Calculated properties

Within DD-r2SCANH, Zn$_3$Ta$_2$O$_8$ in C2/c is found to have a calculated largest gap near E$_F$ of 6.255 eV and a calculated electronic gap between occupied and empty levels of 6.255 eV. In experiments on it, the band gap is 4.5 eV (powder, UV-Vis diffuse reflectance).
a (100)-oriented MgSO$_4$ surface in I$\bar{4}$ (10.4 Å slab) was studied in DFT (LDA), where its ionization potential (IP) equals 8.15 eV.